Calculated properties

## lanthanum nickel selenide (La2Ni2Se5) in Pnma, no. 62
r2SCAN+rVV10 results
calculated density: 6.58 g/cm³
E_hull (compound itself excluded from the hull): 66 meV/atom
E_coh: 4.94 eV atom⁻¹

## Cu3Au-type VPt3 (221) surface
DFT-LDA results
specific surface energy: 2.46 J m⁻²

## niobium carbide (Nb8C) in C2/m, no. 12, spin polarisation off
DFT (r2SCAN) results
calculated energy gap: 0.00 eV

## Mg3Fe9O16 in P2
r2SCAN+U results
elastic shear modulus: 79 GPa
Young's modulus of elasticity: 207 GPa

## manganese iron boride (MnFeB) in Fddd, no. 70
DFT (r2SCAN) results
remark: the magnetic order is undecided
max. atomic moment: 2.57 μB
saturation magnetisation μ_0M_s: 2.02 T
abs(P(EF)): 5 %
energetic preference for ferromagnetism over the lowest-lying alternative ordering: 0.3 meV per magnetic atom

## cobalt palladium silicide (CoPd5Si2) in P21/m, no. 11, (11-1) slab
DFT (r2SCAN) results
work function φ: 4.63 eV

## α-MnMoO4-type CrVO4 in C2/m, no. 12
r2SCAN+U results
atomic volume: 11.8 Å3/atom
observed: volume 11.66 Å³/atom (293 K, diffraction)

## vanadium chromium silicide (V2Cr2Si) in R-3m, no. 166
DFT (r2SCAN) results
atomic volume: 12.6 Å3/atom

## Ti-Pd-Cu compound TiPd2Cu in P4/mmm, no. 123
DFT-LDA results
calculated density: 10.00 g/cm³
E_hull (compound itself excluded from the hull): 141 meV/atom
total density of states (TDOS) at EF: 1.48 per eV per atom

## CaCu4Mn2O8 in I4/mmm
r2SCAN+U results
bulk elastic modulus: 132 GPa

## BaVF4 in Cmc21
r2SCAN+U results
bulk elastic modulus: 62 GPa

## iron molybdenum oxide (Fe2MoO6) in R3m, no. 160
r2SCAN+U results
atomic volume: 13.7 Å3/atom

## NiBe2 in Fd-3m
DFT (r2SCAN) results
atomic volume: 8.3 Å3/atom

## copper iron scandium oxide (CuFeSc2O6) in Cm, no. 8
r2SCAN+U results
formation energy per atom: -2.47 eV atom⁻¹

## RuPoBr6 in P-31c
r2SCAN+rVV10 results
calculated density: 5.40 g/cm³
E_hull (compound itself excluded from the hull): 34 meV/atom
E_coh: 2.68 eV atom⁻¹

## MnFeAl in I4mm, (001) surface
DFT (r2SCAN) results
specific surface energy: 1.56 J m⁻²